Calculated properties

hexagonal TaWSi4 (P6222, no. 180), compare: mixture by LDA against the same mixture => LDA energy relative to the mixture of competing phases 33 meV/atom
tetragonal Mg3W4Mo4B8 (I-4m2, no. 119) by r2SCAN+rVV10 => calculated density 9.42 g/cm3, energy relative to competing phases 32 meV/atom, crystal binding energy relative to isolated atoms 6.34 eV atom⁻¹, DOS(E_F) 0.29 per eV per atom
2H-cadmium diiodide (P-3m1, no. 164) by DD-r2SCANH with spin-orbit coupling => calculated band gap E_g 3.7 eV; vs measured: band gap = 3.48 eV (an indirect gap, at 77 K, by optical absorption, on a single crystal)
cubic zinc thioindate (Fd-3m, no. 227) by r2SCAN+rVV10 => cell volume per atom 21 Å³/atom; vs measured: volume = 21.21 Å³/atom (diffraction)